First-principles data

At the GGA-PBEsol level, Ti2Ni2SiGe [P-4m2] shows a computed VBM–CBM gap of 0.7 eV. At the GGA-PBE level, CaEu [No. 187] (remark: doubtful) shows a density of states within about 0.2 eV of the Fermi energy of 1.538 states/eV per atom and an electron spin polarization in an energy window around EF of 40.52 %. At the optB88-vdW level, a nanosheet of BiSbTe3 [No. 10] (1L) (remark: doubtful: it includes the strain energy of another functional's geometry) shows a ΔHf of -0.1 eV atom⁻¹. At the GGA-PBEsol level, Mo substituting for Mn in MnPdGe [P-62m] (1 in 9) shows a density of states within about 0.4 eV of the Fermi energy of 0.462 states/eV per atom, an electron spin polarization in an energy window around EF of -28.34 %, a net spin magnetic moment per cell of 28.41 Bohr magnetons and a largest atomic spin magnetic moment of 3.529 Bohr magnetons. According to GGA-PBE, a Zr-on-Ti substitution in TiVO3 [No. 161] (1 in every 8 substituted) has an a-axis length of 5.050 Å, a c-axis lattice parameter of 14.26 Å, a mean dopant–neighbour distance over the 6 closest atoms of 2.119 Å and a relative variation of the volume per atom of 1.669 %. At the HSEsol level, a nanosheet of HfPtS2Te2 (remark: doubtful) shows a CBM depth below vacuum of 4.4 eV. According to rVV10, neutral H in an interstitial position in GeS2 [No. 72] ((001) biaxial strain ε = -2.4%, 36-atom cell, Ge-rich limit) has a defect formation enthalpy ΔHf of 1.1 eV. At the GGA-PBE level, the neutral Ca vacancy in CsCaH3 [No. 166] (biaxial ε∥ = -1%, (111) plane in the ordered lattice's basis, cell size 45 atoms, μi at pure-element values) (remark: doubtful: it includes the strain energy of another functional's geometry) shows a defect formation enthalpy ΔHf of 7.0 eV. According to r²SCAN, a W-on-Nb substitution in MgTaNbO6 [No. 113] (1 in every 4 substituted) has a computed maximum gap around the Fermi energy of 2.480 eV and a computed energy gap between occupied and unoccupied states of 0.080 eV. At the SevenNet-l3i5 (machine-learned potential) level, In4GaAs5 [No. 160] (remark: without LO-TO splitting) shows a highest optical phonon frequency at Γ of 219 cm⁻¹. In the lab, In0.8Ga0.2As (alloy, F-43m) shows a highest zone-centre phonon of 250 cm⁻¹ (far-infrared reflectivity). According to WC, the neutral Ti vacancy (site 1 of 2) in Ti3CN2 [No. 71] (30-atom simulation cell) has a density of states within about 0.4 eV of the Fermi energy of 0.267 states/eV per atom. According to GGA-PBEsol, the (0001) face of rhombohedral Bi [No. 166] (15.5-Å-thick slab) (remark: doubtful) has an E_vac − EF of 4.1 eV. Measurements on Bi (R-3m) find a work function of 4.4 eV (average of many determinations). At the PBEsol0 level, Al6PAs3Sb2 [No. 1] shows a computed maximum gap around the Fermi energy of 1.973 eV and a computed energy gap between occupied and unoccupied states of 1.973 eV. At the GGA-PBEsol level, the (110) face of In3PAs2 [No. 20] (11.4-Å-thick slab) shows a surface energy γ of 0.8 J/m². At the GGA-PBEsol level, a (110)-cut slab of NiAl (approximately 8 Å thick, with Ga on the outermost Al sites) shows an E_vac − EF of 4.8 eV. According to r2SCAN+D3(BJ), Hf2Sn6PS15 [No. 12] (middle pair) (remark: doubtful: it includes the strain energy of another functional's geometry) has a pair association energy (negative favors association) of -0.072 eV. According to r²SCAN, the (010) face of TaNb2C3 [No. 71] (6.7-Å-thick slab) has a density of states within about 0.2 eV of the Fermi energy of 0.374 states/eV per atom. At the MACE-MPA-0 (machine-learned potential) level, the (110) face of chalcopyrite CuInTe2 (8.7-Å-thick slab) shows a surface energy γ of 0.3 J/m². According to PET-OMAD-S (machine-learned potential), the (100) face of NbWSi4 [No. 12] (12.0-Å-thick slab) has a surface energy γ of 2.1 J/m². At the GGA-PBEsol level, neutral As on the Cd site in CdAs2 [No. 98] (24-atom simulation cell) shows an avg. 1NN radial relaxation around the defect (+ outward, − inward) of -0.014 Å and a largest displacement of a host atom of 0.057 Å. According to r²SCAN, Ba4HfZrPb2O12 [No. 139] has a ΔHf of -2.8 eV atom⁻¹. At the PET-OMat-S (machine-learned potential) level, Sb substituting for Te (site 2 of 3) in Cd5HgS3Te3 [P3m1] (1 in 9) shows a substitution energy E_sub of 1.4 eV. At the PBEsol0 level, the (11-20) surface of GaAl4PAs4 [R3m] (8.0 Å film) shows a computed minimum direct energy gap of 2.795 eV. At the GGA-PBE level, Mg3BeO4 [No. 8] shows a ΔHf of -2.6 eV atom⁻¹.